Calculated properties

crystal, symmetry, case, expt., functional, remark, volume [A^3/atom]
Hf6PtPd, #200, -, -, HSE12s, -, 19.9
AgCO3, #167, -, -, PBEsol, -, 11.2
CsBiTe2, #160, -, -, PET-OMat-S (machine-learned potential), -, 42.2
NbTaCo3Ir, #160, -, -, HSE06, doubtful, 14.1
RhAl4, #87, -, -, r2SCAN, -, 14.6
Ca2ZrSiO6, #123, 1 + 1 superlattice, -, rigid-ion Morse (force field), -, 12.0
Pt3Au, #221, -, -, MACE-MPA-0 (machine-learned potential), -, 16.1
Ag, Im-3m, -, Ag (Fm-3m): volume = 16.87 Å³/atom (diffraction), LDA, -, 16.3
BaCoRhAsP, #21, 1 + 1 superlattice, -, PET-OMat-S (machine-learned potential), -, 20.1
cubic antiperovskite Ba3SnO, -, -, volume = 32.34 Å³/atom (diffraction), PBEsol, -, 31.3
Ni2CuAuSn8, #123, 2 + 2 superlattice, -, PBEsol, -, 21.5
Hf2Zr2MnFe3, #123, 4 + 4 superlattice, -, MACE-MPA-0 (machine-learned potential), -, 15.8
wurtzite GaAs, #186, -, GaAs (F-43m): volume = 22.59 Å³/atom (diffraction), r2SCAN+rVV10, -, 22.5
HfPd3, #221, -, HfPd3 (P63/mmc): volume = 15.57 Å³/atom (diffraction), PBEsol, -, 15.5
ordered TiCoNiGa0.5Al0.5, #115, -, -, SevenNet-0 (machine-learned potential), -, 12.6
3R-CuAlO2, -, -, volume = 10.04 Å³/atom (diffraction), MACE-MPA-0+D3(BJ) (machine-learned potential), -, 10.1
AgCu2I2Br2, #35, 1 + 1 superlattice, -, GFN1-xTB (tight binding), -, 31.4
BaLi2Ga, #166, -, -, SevenNet-l3i5 (machine-learned potential), -, 27.2
LaYTa2O8, #13, 2 + 2 superlattice, -, PBEsol, -, 12.8
Sc4CoZnAl2, R-3m, -, -, PBEsol, -, 17.7
PdPt2NiSiGe, #156, 2 + 2 superlattice, -, PBEsol, -, 14.4
HfCr2, Fd-3m, -, -, r2SCAN, -, 14.6
Ir2SnGe, P-3m1, 4 + 4 superlattice, -, r2SCAN, -, 17.9
Hf4CN2, #119, -, -, PET-MAD-S 1.6 (machine-learned potential), -, 13.5